[PET-OMat-S (machine-learned potential)] Co2RhRu [P4/mmm]: lowest optical-branch frequency at the BZ center (negative for an imaginary mode) = 135.7 cm^-1
[DFT-PBEsol] PdPt3Si2 [Amm2], -1% (010) biaxial strain: average DOS within approximately ±0.4 eV of the Fermi level = 0.182 states/eV per atom, strain energy = 1.717 meV atom⁻¹, mean in-plane stress σ∥ (positive = tensile) = -1.976 GPa
[LDA (VWN)] rutile MnF2 [P42/mnm] (remark: not the ground state): calculated E_gap = 0.77 eV; vs measured: band gap = 9.0 eV (rutile)
[r²SCAN+D4] Se (selenium) [P3121] (remark: doubtful: it relaxed to a cell whose proportions differ from the given one's by over 8%): GH = 10.04 GPa, aggregate Young's modulus Y (VRH) = 25.43 GPa, C11 = 18.97 GPa, C12 = 7.19 GPa, C13 = 18.32 GPa; vs measured: shear modulus = 9 GPa, Young's modulus = 23.4 GPa (hexagonal, isotropic average of single-crystal elastic constants, ultrasonics), C11 = 19.8 GPa (at room temperature, on a single crystal), C12 = 7.1 GPa (hexagonal, single crystal, 300 K), C13 = 26.2 GPa (hexagonal, single crystal, 300 K)
[DFT-PBE] ZrMg2GeO6 [R3]: K0 = 137 GPa
[DFT-r2SCAN] marcasite-type iron diphosphide: average volume per atom = 12.6 Å³ per atom
[DFT-PBE] BaMnO3 (barium manganite) [P63cm], +1% strain along the [0001] axis, no transverse cell relaxation: maximum spin magnetic moment on a single atom = 2.671 Bohr magnetons; vs measured: BaMnO3 (P63cm): ordered moment = 1.31 μB (for Mn, at 1.7 K, by neutron diffraction, on a powder)
[DFT-PBEsol] Al6Pt6W [Cm], -2% (001) biaxial strain: unit-cell edge length a = 10.16 angstrom, lattice constant b = 7.546 angstrom, c-axis lattice parameter = 6.524 angstrom, D_calc = 12.45 g/cm3, mean distance to the closest neighbouring atom = 2.528 angstrom, minimum first-shell distance around W = 2.628 angstrom